Calculated properties

Compound & Space group & Case & Functional & Remark & Result & experiment \\
\hline
tetragonal Ba2Zn2PSbF2 & P4mm & - & DFT (PBEsol) & - & bulk modulus 53 GPa & - \\
ScSb2Se3SBr & Cm & - & DFT (PBEsol) & - & longitudinal speed of sound in a polycrystal 3.156 km/s; transverse speed of sound in a polycrystal 1.840 km/s; elastic Debye temperature 208.1 K & - \\
rhombohedral Ag2HfI6 & R-3 & - & PET-OMat-S+D3(BJ) (machine-learned potential) & - & formation energy -0.9 eV per atom & - \\
orthorhombic TiNiGe & Pnma & -1.5% (001) biaxial strain & r2SCAN meta-GGA & - & longest distance from Ti to its first shell of neighbours 2.971 Å; strain normal to the (001) plane 1.161 % & - \\
TiTaWGa & F-43m & - & SCAN+rVV10 & doubtful: the average over energy may be far from the value at the Fermi level itself, and can even change the other way & density of states within about 0.2 eV of the Fermi level 0.355 states/eV per atom & - \\
orthorhombic Cd2Zn2STe3 & Amm2 & - & DFT (PBEsol) & - & shear modulus (Hill average) 18.83 GPa; Young's modulus (Hill average) 50.10 GPa; Poisson's ratio (Hill average) 0.331; longitudinal speed of sound in a polycrystal 3.640 km/s; transverse speed of sound in a polycrystal 1.831 km/s; elastic Debye temperature 200.2 K & - \\
MgCaSe2 & R3m & - & GAM & - & volume 32 Å³ per atom & - \\
chalcopyrite ZnGeAs2 & - & - & WC & without LO-TO splitting & highest zone-center phonon frequency 272 cm⁻¹ & highest zone-centre phonon = 276 cm⁻¹ (room-temperature micro-Raman) \\